Computed values

LiNbO3 (P4mm) | DFT-PBEsol (remark: without LO-TO splitting) | top optical phonon 747 cm⁻¹ [observed: LiNbO3 (R-3): highest zone-centre phonon = 738 cm⁻¹ (powder, Raman scattering)]
ordered In0.5Al0.5P0.5As0.5 (Pmm2), with the lattice vectors of InGaPAs | DFT-PBEsol (remark: without LO-TO splitting) | top optical phonon 401 cm⁻¹